{"formula": "NiCrF6", "sg": "R-3", "xc": "r²SCAN", "remark": "not the ground state; without LO-TO splitting", "highest optical phonon frequency at Γ [cm-1]": 562}
{"formula": "magnesium orthogermanate", "sg": "P-3m1", "xc": "PBEsol", "C33 [GPa]": 325.9, "C44 [GPa]": 63.72, "highest Γ-point phonon frequency of the simulation cell [cm-1]": 775.1, "VRH Poisson's ratio": 0.266, "speed of sound (longitudinal, polycrystalline) [km/s]": 7.081, "transverse wave speed c_T in a polycrystalline solid [km/s]": 3.997, "experiment": "Mg2GeO4 (Pnma): longitudinal speed of sound 7.4 km/s (polycrystal, 98.3% dense, 293 K, ultrasonic); Mg2GeO4 (olivine structure, Pnma): transverse speed of sound 4.22 km/s (polycrystal, bulk density 3.97 g/cm3)"}
{"formula": "Ba3Ca2As4", "sg": "C2/m", "xc": "PET-MAD-S 1.6 (machine-learned potential)", "isotropic shear modulus μ (Hill approximation) [GPa]": 20.14, "Hill-averaged Young's modulus [GPa]": 50.38, "VRH Poisson's ratio": 0.251, "speed of sound (longitudinal, polycrystalline) [km/s]": 3.696, "transverse wave speed c_T in a polycrystalline solid [km/s]": 2.131, "Debye temperature Θ_D from the average sound velocity [K]": 219.7}
{"formula": "eta-Ti3N2", "xc": "r²SCAN", "density of states N(E) averaged over approximately E_F ± 0.2 eV [states/eV per atom]": 0.408, "ħω_p (directional average) [eV]": 2.751, "Drude plasma frequency for light polarized in the basal plane [eV]": 2.436, "free-carrier plasma energy in the c direction [eV]": 3.291, "ρ_0λ averaged over transport directions [10⁻¹⁶ Ω m²]": 21.35, "resistivity–mean free path product in the basal plane [10⁻¹⁶ Ω m²]": 25.47}
{"formula": "beta-Bi2Pd", "xc": "r²SCAN", "Debye temperature Θ_D from the average sound velocity [K]": 125.8, "experiment": "Debye temperature 138 K (tetragonal beta phase, single crystal, calorimetric, relaxation calorimetry)"}
{"formula": "Cs3SO4F", "sg": "P-43m", "xc": "LDA", "volume [Å³/atom]": 21}
{"formula": "NaErSe2", "sg": "R-3m", "xc": "r²SCAN", "softest optical mode frequency at q = 0 (negative if unstable) [cm-1]": 110.4}
{"formula": "MgVBr4", "sg": "P2/m", "xc": "vdW-DF-cx", "maximum spin magnetic moment on a single atom [Bohr magnetons]": 2.616}